First-principles data

Formula	Symmetry	System	lab value	Method	Remark	Result
cubic aluminum arsenide	-	-	volume 22.67 Å³/atom (diffraction)	PET-OMAD-S (machine-learned potential)	-	atomic volume 22.9 Å^3/atom
trigonal Ba$_{3}$Hf$_{2}$TiO$_{9}$	#164	-	-	r²SCAN	-	atomic volume 13.9 Å^3/atom
trigonal Hf$_{3}$S$_{2}$Se$_{2}$Te$_{2}$	#156	-2.25% biaxial strain in the (0001) plane	-	HSE06+D3(BJ)	-	computed band gap E$_{g}$ 0.00 eV
NbSn2S6	R-3	-	-	r2SCAN+rVV10	-	electronic density of states near the Fermi level (within about 0.2 eV) 0.251 states/eV per atom
orthorhombic MgZn$_{4}$S$_{3}$Te$_{2}$	#44	+2% uniaxial strain along [100], other dimensions held	-	GGA-PBEsol	doubtful	average electronic part of the relative permittivity 6.878; directionally averaged long-wavelength refractive index 2.623
cubic CoNi	#221	-	-	PET-OMat-S (machine-learned potential)	-	formation energy per atom 0.15 eV atom⁻¹
MgCdHg2Se4	P3m1	-	-	r²SCAN	-	average electron effective mass 0.04 m_e
cubic SrHfF$_{6}$	#225	started as Fm-3m	-	MS0	-	formation energy per atom -3.93 eV atom⁻¹
rhombohedral Sc$_{4}$S	#166	-	-	MACE-MPA-0 (machine-learned potential)	-	elastic stiffness constant C$_{44}$ 25.79 GPa; ν$_{H}$ 0.303; polycrystalline longitudinal elastic wave velocity v$_{l}$ 5.470 km s⁻¹; v$_{t}$ (polycrystal) 2.910 km s⁻¹; θ$_{D}$ from elastic constants 342.6 K
trigonal Pb$_{2}$CdSSe$_{2}$	#164	-	-	GGA-PBEsol	-	average electron effective mass 0.13 m_e
monoclinic BaSeI	#12	-	-	PET-OMat-S (machine-learned potential)	-	atomic volume 41.4 Å^3/atom
hexagonal Mg$_{7}$Ga	#187	-	-	r²SCAN	-	crystallographic density D$_{x}$ 2.324 g/cm3; mean nearest-neighbor separation 3.081 Å; mean distance between the gallium site and the 12 closest atoms 3.111 Å
hexagonal SrPdAg$_{4}$	#187	-	-	r²SCAN	-	resistivity ρ at 300 K 6.9 μΩ cm
Ba6Sr2MgCa3	Imm2	+1.5% uniaxial strain along [100], other dimensions held	-	GGA-PBEsol	-	lowest optical phonon frequency at Γ (imaginary shown as negative) 23.17 cm^-1
tetragonal BiSeO	#139	-	-	rMGGAC	-	average electron effective mass 0.30 m_e
monoclinic CsK$_{3}$RbF$_{5}$	#8	-	-	GGA-PBEsol	-	formation energy per atom -2.68 eV atom⁻¹